Simulation summary

According to HSE06 hybrid DFT, Y5NiAu4 (P4/mmm, #123) (remark: doubtful: it includes the strain energy of another functional's geometry) has a ΔHf of -0.78 eV per atom. At the r2SCAN meta-GGA level, Ca2BiF (P4/nmm, #129) shows an electron effective mass m* of 0.90 m_0. At the vdW-DF2 level, BaAuSbTe3(010) (P21/m, #11) (4.4 Å film) (remark: doubtful: it includes the strain energy of another functional's geometry) shows a surface formation energy of 0.27 J/m². At the DFT-LDA level, Ti4CuAl (P4/mmm, #123) shows a density of states within about 0.4 eV of the Fermi energy of 0.950 states/eV per atom. According to EAM (force field), FePt3Ni3 (R3m) has a lowest zone-center optical phonon frequency (negative if imaginary) of 34.57 1/cm. According to r2SCAN+rVV10, a neutral interstitial O atom (O_i) in SrCaY4S8 (R3m, #160) (28-atom cell, from the pure elements) has an E_form of -1.23 eV. According to rVV10, NiCO5 (P1, #1) has a bulk modulus K of 38 GPa. In the lab, Ge (Fd-3m) shows a volume of 22.63 Å³/atom (diffraction). According to r2SCAN+SOC, Ge (R-3m, #166) has a volume per atom of 19.2 Å^3/atom. According to DFT (PBEsol), Au at the Mo position (AuMo) in A15 Mo3Sn (Pm-3n, #223) (1 in 24) has a substitutional energy of 1.74 eV. At the r2SCAN meta-GGA level, the (101) surface of Nb2Cu (I4/mcm) (13.3 Å film) shows a surface formation energy of 2.45 J/m². At the HISS level, a neutral missing Rh atom (VRh) in a sheet of RhGaSe3 (20-atom cell) (remark: doubtful) shows a CBM depth below vacuum of 5.95 eV. At the HSE03 level, HgZn4Te5(100) (Imm2, #44) (4.3 Å film) shows a CBM depth below vacuum of 3.07 eV. At the r2SCAN meta-GGA level, Zn at the In position (ZnIn) in MnRh2In (Fm-3m, #225) (1 in 8) (remark: not the ground state) shows a substitutional energy of 0.62 eV. According to HISS+SOC, SnSi3 (Pmmn, #59) has a calculated VBM–CBM gap of 1.02 eV. According to DFT (PBEsol), Ni substituting for Pd in PdCu4 (C2/m) (1 in 6) has a substitutional energy of 0.43 eV. At the r2SCAN meta-GGA level, KFeAgF6(100) (C2, #5) (8.8 Å film) shows an ionization energy of 7.67 eV. At the r2SCAN+rVV10 level, Ir at the Co position (IrCo) in AuCoS2 (P63/mmc, #194) (1 in 8) shows a substitutional energy of 0.37 eV. According to r2SCAN-L, Y at the Nb position (YNb) in Nb2C (P-3m1, #164) (1 in 18) (remark: doubtful: it includes the strain energy of another functional's geometry) has a substitutional energy of 1.42 eV. According to MACE-MPA-0 (machine-learned potential), CoPt2Cu2 (R-3m, #166) has a C44 of 69.62 GPa, an isotropic Poisson ratio (VRH) of 0.321, a longitudinal sound velocity vl (polycrystalline) of 4.696 km s⁻¹, a polycrystalline transverse sound velocity of 2.410 km s⁻¹ and an elastic-constant Debye temperature TD of 336.1 K. At the HSE06 hybrid DFT level, NaBaHgBi(110) (F-43m, #216) (8.5 Å film) shows an average nearest-neighbor distance of 3.395 Å, a slab thickness between the outermost nuclei of 6.710 Å and a minimum interatomic distance of 3.244 Å. At the DFT-LDA level, Fe2Ir4Pt3 (C2/m) (remark: not the ground state) shows a magnetic moment per atom of 0.57 Bohr magnetons per atom. At the r2SCAN meta-GGA level, a 2D form of YZnPS shows a lattice constant a of 4.022 Å and a distance between the outermost atomic planes of 9.501 Å. According to HSE06 hybrid DFT, the (10-10) surface of La2Pd6Al (P-3m1) (9.9 Å film) has a density of states within about 0.2 eV of the Fermi energy of 0.356 states/eV per atom. According to rigid-ion Morse (force field), the (110) surface of Zn2SnO4 (Cmmm) (14.4 Å film) has a surface formation energy of 0.85 J/m².